Simulation summary

MgLuAlO4 (R3m) / HISS / calculated maximum bandgap in the neighbourhood of the Fermi energy: 6.551 eV / calculated electronic gap between occupied and empty levels: 6.551 eV
AgAlO2 (Pna21), Br substituting for O (2-fold site), 1 in 16 / DFT (LDA) / calculated maximum bandgap in the neighbourhood of the Fermi energy: 0.556 eV / calculated electronic gap between occupied and empty levels: 0.000 eV; vs experimental value: undoped AgAlO2 (orthorhombic β, Pna21): band gap = 2.95 eV
Cd5ZnS2Se4 (P31m), neutral antisite S on the Cd sublattice (next to 1 S and 3 Se), supercell of 36 atoms / B3PW91 / calculated maximum bandgap in the neighbourhood of the Fermi energy: 1.602 eV / calculated electronic gap between occupied and empty levels: 1.602 eV / total spin magnetic moment of the cell: 2 Bohr magnetons / maximum atom-resolved spin moment: 0.583 Bohr magnetons
3R-AgInO2, Li atom occupying an In lattice site, 1 of 7 replaced / TASK / calculated maximum bandgap in the neighbourhood of the Fermi energy: 1.956 eV / calculated electronic gap between occupied and empty levels: 0.000 eV; vs experimental value: undoped AgInO2 (3-layer polytype, R-3m): band gap = 2.1 eV (powder, diffuse reflectance)
Sn2S3Se (P3m1) / HSE06@PBE / calculated maximum bandgap in the neighbourhood of the Fermi energy: 1.394 eV / calculated electronic gap between occupied and empty levels: 1.394 eV
CsPb2F5 (I4/mmm) / BLYP / calculated maximum bandgap in the neighbourhood of the Fermi energy: 3.885 eV / calculated electronic gap between occupied and empty levels: 3.885 eV
Ba2ZnSi2O7 (C2/c), Cl atom occupying an O lattice site (site 4 of 4), 1 of 14 replaced / DFT-HSE06 / calculated maximum bandgap in the neighbourhood of the Fermi energy: 3.589 eV / calculated electronic gap between occupied and empty levels: 1.007 eV / total spin magnetic moment of the cell: 1 Bohr magnetons / maximum atom-resolved spin moment: 0.115 Bohr magnetons
monoclinic Ba2BiTaO6, Ru atom occupying a Ta lattice site, 1 of 4 replaced / N12 (remark: doubtful) / calculated maximum bandgap in the neighbourhood of the Fermi energy: 0.845 eV; vs experimental value: Ba2BiTaO6 (R-3): band gap = 3.2 eV (film, 40 nm, optical absorption)
sanmartinite (ZnWO4) / HISS / calculated maximum bandgap in the neighbourhood of the Fermi energy: 5.337 eV / calculated electronic gap between occupied and empty levels: 5.337 eV
Mg2CdZn2S5 (I-4m2), Sb substituting for S (next to 2 Cd and 2 Mg), 1 in 25 / HISS / calculated maximum bandgap in the neighbourhood of the Fermi energy: 1.470 eV / calculated electronic gap between occupied and empty levels: 1.460 eV / total spin magnetic moment of the cell: 1 Bohr magnetons / maximum atom-resolved spin moment: 0.329 Bohr magnetons
Fr3LuF6 (I4/m), neutral F monovacancy (6-fold site), supercell of 30 atoms / DFT-r2SCAN (remark: doubtful) / calculated maximum bandgap in the neighbourhood of the Fermi energy: 4.136 eV
cubic Hf3N4, Zn atom occupying a Hf lattice site, 16.7% Zn-doped / DFT-r2SCAN / calculated maximum bandgap in the neighbourhood of the Fermi energy: 1.959 eV / calculated electronic gap between occupied and empty levels: 0.000 eV; vs experimental value: undoped Hf3N4 (cubic Th3P4 type, I-43d): band gap = 1.8 eV (nearly direct; spectroscopy combined with theory, soft X-ray spectroscopy)